First-principles data

With SevenNet-0 (machine-learned potential), we obtain for BiFe<sub>2</sub>O<sub>8</sub>Sb (No. 71) (remark: without LO-TO splitting) a highest zone-center phonon of 644 cm-1.

Calculations on cubic perovskite BaMoO<sub>3</sub> (under biaxial strain of +1.2% in the (001) plane) with PET-MAD-S 1.6 (machine-learned potential) (remark: without LO-TO splitting) yield a highest zone-center phonon of 528 cm-1.

Calculations on Mg2PbSnS4 (P2/m) with PET-MAD-S 1.6 (machine-learned potential) (remark: without LO-TO splitting) yield a highest zone-center phonon of 273 cm-1.

Calculations on As<sub>2</sub>CaMg<sub>2</sub>O<sub>8</sub> (No. 147) (same cell size and shape as CaMg<sub>2</sub>P<sub>2</sub>O<sub>8</sub>) with PBEsol (remark: without LO-TO splitting) yield a highest zone-center phonon of 1037 cm-1.

With r2SCAN, we obtain for Rh<sub>2</sub>Ru (No. 71) (remark: without LO-TO splitting) a highest zone-center phonon of 221 cm-1.

With PET-MAD-S 1.6 (machine-learned potential), we obtain for wurtzite GaN (P63mc) (+1% biaxial strain in the (10-10) plane) (remark: without LO-TO splitting) a highest zone-center phonon of 664 cm-1. As measured, unstrained GaN (P63mc) has a highest zone-centre phonon of 692 cm⁻¹ (300 K, inelastic x-ray scattering).

With HSE06, we obtain for CuIn<sub>4</sub>Ni (No. 123) (remark: without LO-TO splitting) a highest zone-center phonon of 186 cm-1.

Calculations on Mg<sub>3</sub>O<sub>8</sub>Sn<sub>3</sub>Zn<sub>2</sub> (No. 99) with MACE-MPA-0 (machine-learned potential) (remark: without LO-TO splitting) yield a highest zone-center phonon of 561 cm-1.

With PBEsol, we obtain for N<sub>2</sub>TaZn (No. 123) (remark: without LO-TO splitting) a highest zone-center phonon of 496 cm-1.

Calculations on GaS (gallium(II) sulfide) (No. 12) with HSE06+D3(BJ) (remark: without LO-TO splitting) yield a highest zone-center phonon of 387 cm-1. In the lab, GaS (β, P63/mmc) shows a highest zone-centre phonon of 357.6 cm⁻¹ (298 K, A1g mode, Raman).

Calculations on CdGe<sub>2</sub>O<sub>6</sub>Sn (No. 146) (same cell size and shape as MgSnGe<sub>2</sub>O<sub>6</sub>) with rVV10 (remark: without LO-TO splitting) yield a highest zone-center phonon of 649 cm-1.

Calculations on ordered Mg<sub>0.25</sub>Zn<sub>0.75</sub>Te (No. 6) with PBEsol (remark: without LO-TO splitting) yield a highest zone-center phonon of 269 cm-1.